Computed values

[the Hubbard-I limit (on PBEsol, with multiplets scaled to measurement)] SmS (#225): f-ion oxidation state (Hubbard-I) = 3, valence-band-to-f charge-transfer energy in the Hubbard-I approximation = 0.5 eV